Computed values

Compound; Symmetry; System; Method; Remark; Result; expt.
Ga4As3P; P-43m; -; G0W0 with spin-orbit coupling; -; calculated band gap 1.71 eV; Ga4As3P (alloy, F-43m): band gap 1.72 eV (film, photoluminescence)
ZnInGaTe4; I-4; (110) surface; r²SCAN+rVV10; -; E_surf 0.57 J/m2; -
Gd3CdAlS7; P63; (20-21) surface; r2SCAN; -; E_surf 0.65 J/m2; -
Ga2AlN3; Imm2; bands: hse06, direction: fastest, kelvin: 300, field: 300, length: 50, height: 1.72; ensemble Monte Carlo (on r²SCAN's valleys corrected by HSE06, with an input set by hand); with an input chosen by hand; "average electron transit velocity for the first 50 nm traveled in a 300 kV/cm field 3.20 10⁷ cm/s; electron drift mobility in the field direction from Monte Carlo simulation 1600 cm²/Vs"; -
Li2Tl2GeTe4; Fmm2; -; GLLB-SC; -; calculated minimum direct gap minus fundamental gap from GLLB-SC 0.04 eV; -
stannite Ag2CdGeSe4; -; -; r²SCAN+rVV10; -; "shear modulus 12 GPa; elastic modulus 34 GPa"; -
Ga4TiO8; C2/m; temperature: 300; Boltzmann equation in the hybrid HSE06; -; "mean phonon thermal conductivity at room temperature from Boltzmann transport with the HSE06 hybrid functional 9.87 W m-1 K-1; smallest principal value of the HSE06 BTE lattice thermal conductivity tensor at room temperature 5.03 W m-1 K-1; HSE06 Boltzmann-transport lattice thermal conductivity anisotropy (highest/lowest direction) at room temperature 3.34; avg. phonon linewidth/frequency (300 K, BTE, HSE06) 2.59 %; κC/(κP + κC) at room temperature (phonon BTE, HSE06) 5.26 %"; -
Hf3SnC; Cmcm; (130) surface; PBEsol; -; E_surf 1.85 J/m2; -
Bi7Ta3O18; P1; -; r²SCAN+rVV10; -; "max. AOFM for longitudinal acoustic waves 30.23 10⁻¹⁵ s³/kg; largest Brillouin scattering figure of merit n⁷p²/ρv 386.8 10⁻⁹ m² s/kg; dn_avg/dP 12.28 10⁻³ per GPa; largest stress-optical coefficient 11 per TPa"; -
beta-TeO3; -; -; r2SCAN; -; "mass per unit volume 6.32 g/cm³; energy above the convex hull of competing phases -52 meV/atom; E_coh 3.63 eV/atom"; density 5.07 g/cm³
K3Tl4Te4; Immm; wavelength: 555, thickness: 200; PBEsol; -; "minimum principal-axis plasma energy ħω_p,min 1.82 eV; intermediate-to-maximum principal plasma frequency ratio 0.98; spectral reflectance at 555 nm 35 %; negative of the ratio of the real to the imaginary part of the permittivity at 555 nm 0.00; L* 66; CIELAB red–green component -2"; -
CuBSeS; Cc; -; r²SCAN+rVV10; -; "mass per unit volume 5.04 g/cm³; energy above the convex hull of competing phases 27 meV/atom; E_coh 4.36 eV/atom"; -
Zn4OTe3; P-43m; -; HSE06; -; "lattice thermal conductivity along the a axis at room temperature from the Boltzmann transport equation with HSE06 3.03 W m-1 K-1; phononic thermal conductivity κph parallel to the crystallographic b axis at room temperature from the BTE at the HSE06 level 3.03 W m-1 K-1; κL along c at room temperature (HSE06, phonon BTE) 3.03 W m-1 K-1; phonon MFP at 50% of cumulative κL at room temperature from the HSE06 Boltzmann transport equation 28.7 nm; mean lattice contribution to the thermal conductivity at room temperature with all elements monoisotopic (Boltzmann equation, HSE06) 3.09 W m-1 K-1; HSE06-BTE ratio of four-phonon to total scattering for heat-conducting modes at room temperature 18.4 %"; -
chalcopyrite ZnSiAs2; -; -; r²SCAN, static, by perturbation theory; -; "largest zero-frequency second-harmonic coefficient d for co-polarized fields 99.32 pm/V; static powder d_eff 72.70 pm/V"; -
Ta8Mo; I4/mmm; -; Ziman's formula (on r²SCAN's electron-phonon coupling, with PBEsol's spin-orbit correction); -; r2SCAN phonon-limited temperature coefficient of resistivity α at room temperature with any correction for spin-orbit coupling 0.351 % per K; -
BiIn2Te3; Immm; -; r²SCAN+rVV10; -; "Drude plasma frequency for E ∥ a 3.81 eV; Drude plasma frequency for E ∥ b 4.78 eV; Drude plasma frequency for E ∥ c 4.01 eV; max. eigenvalue of the ωp tensor 4.78 eV"; -